Computed values

Crystal; Space group; System; experiment; Theory; Remark; Result
LaBiAl2O6; R32; +3.38% shear strain between [1-100] and [0001]; -; WC; doubtful: the cells may differ in a second way, such as a distortion that only some of them made, so their differences needn't come from the stated change; mean electron mass 0.32 electron masses
SnSTe; R3m, no. 160; -; -; HSE06+D3(BJ)-ATM; -; theoretical band gap 0.00 eV
SnSiO4; R-3m, no. 166; at 2 GPa; -; PBEsol; -; mean electron mass 0.56 electron masses
NbVO4; Cmmm, no. 65; +2.25% uniaxial strain along [001], other dimensions held; -; WC; -; "density of states within about 0.2 eV of the Fermi level 0.637 states/eV per atom; spin polarisation near the Fermi level 93.01 %; largest spin moment on one atom 1.716 μB"
FePd3B2; Fmm2, no. 42; -; -; SevenNet-l3i5 (machine-learned potential); "not the ground state; without LO-TO splitting"; top optical phonon 399 cm⁻¹
Ba2Zr2N3F3; P4mm; -1.5% biaxial strain in the (001) plane, other dimensions held; -; PET-OMAD-S (machine-learned potential); -; "energy relative to the unstrained cell 6.300 meV/atom; mean in-plane stress, positive in tension -4.194 GPa"
SnPI; Cm, no. 8; -; -; PBE+D3; -; mean electron mass 0.23 electron masses
Ga3Al3As2N4; Cm, no. 8; -; -; PBEsol; -; theoretical band gap 1.67 eV
BiInSb2Te6; R3m, no. 160; at 0.5 GPa; -; PBE+D3(BJ); -; "lattice constant a 4.290 Å; lattice constant c 58.88 Å; density 7.076 g/cm³; mean distance to the nearest neighbour 3.016 Å; shortest distance from Bi to its first shell of neighbours 3.048 Å; longest distance from Bi to its first shell of neighbours 3.240 Å"
CdCl2; R-3m; +1% biaxial strain in the (0001) plane; unstrained CdCl2 (R-3m): band gap = 6.4 eV (single crystal, near-normal-incidence reflectance); HSE06@PBE; -; theoretical band gap 4.67 eV
Mo6PbSe4S4; P-1, no. 2; -; -; GFN1-xTB (tight binding); without LO-TO splitting; top optical phonon 346 cm⁻¹
Al3P2As; P3m1; +1.6% biaxial strain in the (0001) plane; -; PBE; -; "lowest optical phonon at the zone centre (negative if imaginary) 80.05 cm⁻¹; mean electronic relative permittivity 8.668"